Benchmark for K2SbF5 (Cmcm)

Volume: calculated: r2SCAN+rVV10 16.23 Å³/atom; GGA-PBE 19.19 Å³/atom; r²SCAN 16.91 Å³/atom | experiment: 17.45 Å³/atom (diffraction)